Computed values

| crystal | space group | measured | method | lattice thermal conductivity at 300 K from the Slack model [W m⁻¹ K⁻¹] |
|---|---|---|---|---|
| Ba3SiO | Pnma | thermal conductivity = 1 W/(m K) (polycrystal, 87% dense, 300 K, less the electrons' part, laser flash) | Slack's formula on r2SCAN+rVV10's elastic constants | 1.9 |
| GdIn31O48 | R-3 | - | Slack's formula on r2SCAN's elastic constants | 1.4 |
| Ag16In16PSe15S15At | P1, No. 1 | - | Slack's formula on r2SCAN's elastic constants | 0.2 |
| CrZr31O15N33 | P1, No. 1 | - | Slack's formula on r2SCAN's elastic constants | 3.6 |
| Rh2Ge3Te3 | R-3, No. 148 | - | Slack's formula on r2SCAN+rVV10's elastic constants | 5.6 |
| Cu16ZnGa15Se16S15I | P1 | - | Slack's formula on r2SCAN's elastic constants | 1.0 |
| Sn3VMo3SbO16 | P21/m, No. 11 | - | Slack's formula on r2SCAN's elastic constants | 0.8 |
| ZnAl31As31Po | R3m, No. 160 | - | Slack's formula on r2SCAN's elastic constants | 2.6 |